Calculated properties

Ti5FeTe2 (titanium iron telluride) (space group I4/mcm, no. 140) was studied in GGA-PBE, where its magnetization M equals 0.00 μB/atom.

Within GGA-PBE, intermetallic Re3Ir (space group P63/mmc, no. 194) is found to have a formation enthalpy of -0.22 eV per atom.

SrHgSn (space group P63mc) was studied in GGA-PBEsol, where its magnetization M equals 0.00 μB/atom.

Within r2SCAN+rVV10, ordered Hg0.5Cd0.5PS3 (space group P-31c, no. 163) is found to have a volumetric mass density of 4.28 g/cm^3, a formation energy with respect to competing phases of 10 meV/atom and an E_coh of 3.17 eV per atom.

Within GGA-PBE, intermetallic Mn2VGa (space group Fm-3m, no. 225) is found to have a formation enthalpy of -0.20 eV per atom.

perovskite-type BNdRh3 was studied in r²SCAN, where its mean atomic volume equals 15.1 Å3/atom. Measurements on it find a volume of 14.92 Å³/atom (diffraction).

Cs2AgCrI6 (cesium silver chromium iodide) (space group R-3m, no. 166) was studied in r2SCAN+rVV10, where its mean atomic volume equals 38.5 Å3/atom.

Within r2SCAN+U, FMnNa2O3Sc (space group R3m, no. 160) is found to have a computed Eg^dir of 2.68 eV.

LiNbB4 (space group P6/mmm) was studied in r²SCAN, where its magnetization M equals 0.00 μB/atom.

Sr2CrOsO6 (strontium chromium osmium oxide) (space group P21/m, no. 11) was studied in r2SCAN+U with spin-orbit coupling, where its magnetic canting angle θ equals 0.09 ° and its weak ferromagnetic moment per magnetic atom equals 0.005 Bohr magnetons.

Within r²SCAN, Co2La2O3Se2 (space group I4/mmm, no. 139) is found to have a volumetric mass density of 6.54 g/cm^3, a formation energy with respect to competing phases of 43 meV/atom and an E_coh of 5.61 eV per atom.

Within GGA-PBE, Y2Se3 (yttrium selenide) (space group Fddd, no. 70) is found to have a volumetric mass density of 4.70 g/cm^3, a formation energy with respect to competing phases of -93 meV/atom and an E_coh of 5.17 eV per atom. Experimentally, it has a density of 5.13 g/cm³.

chalcopyrite-type Sb2SnZn was studied in r²SCAN, where its mean atomic volume equals 31.5 Å3/atom.

Ba2NiRhO6 (space group Fm-3m) (species: O2, start: crystal) was studied in r2SCAN+U (remark: the crystal is unstable), where its decomposition energy per O2 released equals 0.92 eV per molecule.

Within r2SCAN+rVV10, intermetallic CsRb2Bi (space group Fm-3m, no. 225) is found to have a volumetric mass density of 4.75 g/cm^3, a formation energy with respect to competing phases of -28 meV/atom and an E_coh of 1.77 eV per atom.

CO6SiSr2 (space group P21, no. 4) (start: r²SCAN) was studied in G₀W₀@r2SCAN, where its smallest direct energy gap from single-shot GW with r²SCAN orbitals and eigenvalues equals 8.17 eV and its minimum direct gap minus fundamental gap from G0W0 on top of r2SCAN equals 0.14 eV.